First-principles data

We ran DFT (r2SCAN) on Ag3Sb in Pmm2 (+0.8% uniaxial strain along [100]) and found that its volume is 19.7 Å³/atom. Experiment gives unstrained Ag3Sb (Pmm2) a volume of 18.69 Å³/atom (diffraction).
We ran DFT (r2SCAN) on Hf4N3 in I4/mmm and found that its volume is 13.2 Å³/atom.
We ran CHGNet 0.3.0+D3(BJ) (machine-learned potential) on Mo3WS8 in Pmm2 and found that its volume is 17.5 Å³/atom.
When TiAg3 in Pm-3m is calculated with EAM (force field), the volume is 17.3 Å³/atom.
When Li5BiO in F-43m (at 8 GPa) is calculated with DFT-PBEsol, the volume is 13.7 Å³/atom.
When HgCdC2O6 in R-3 (+4.5% biaxial strain in the (0001) plane) is calculated with DFT-PBE, the volume is 12.8 Å³/atom.
When wurtzite GaSb in P63mc is calculated with MS2, the volume is 28.5 Å³/atom.
We ran PET-OMat-S (machine-learned potential) on CoNi2GeSi2 in Pm (+3% biaxial strain in the (001) plane) and found that its volume is 12.2 Å³/atom.